DFT results

| crystal | space group | system | experiment | functional | remark | result |
|---|---|---|---|---|---|---|
| RhPt3 | Pm-3m | - | - | HISS | - | calculated band gap 0.00 eV |
| NaTlMnH6 | F-43m | - | - | DFT-HSE06 | not the ground state | largest spin moment on one atom 3.182 μB |
| W3Mo3Pt2 | P-4m2 | +1.2% biaxial strain in the (001) plane | - | PET-OMat-S (machine-learned potential) | - | volume 15.8 Å³/atom |
| LiAuCl2 | R-3m | - | - | r²SCAN50 | - | calculated smallest direct gap 7.915 eV |
| BaPd2S4 | P21/m | -0.8% biaxial strain in the (001) plane | - | TASK | - | calculated band gap 1.25 eV |
| Mo2As3 | C2/m | - | b = 3.235, c = 9.643 Å (quoted from ICSD 43184, on the paper's own axes) | DFT-r2SCAN | - | lattice constant a 13.39 Å; lattice constant b 3.278 Å; lattice constant c 9.658 Å; density 7.940 g/cm³; mean distance to the nearest neighbour 2.508 Å; β of the conventional cell 124.7 ° |
| Ba3ZnP2O | P4/mmm | - | - | PBEsol+U | - | hole mass (harmonic mean over directions) 0.315 m_e |
| BiSbTe2O7 | C2/c | - | - | DFT-r2SCAN | - | electron effective mass 0.70 m_e |
| Rb2NaCoH6 | P-3m1 | - | - | DFT-r2SCAN | - | volume 16.5 Å³/atom |
| cubic Laves phase CaIr2 | - | - | - | DFT (LDA) | - | volume 17.0 Å³/atom |
| chalcopyrite lithium gallium ditelluride | - | - | - | SevenNet-0 (machine-learned potential) | - | volume 30.8 Å³/atom |
| rock salt scandium monophosphide | Fm-3m | - | volume 18.74 Å³/atom (diffraction) | DFT-PBEsol | - | volume 18.1 Å³/atom |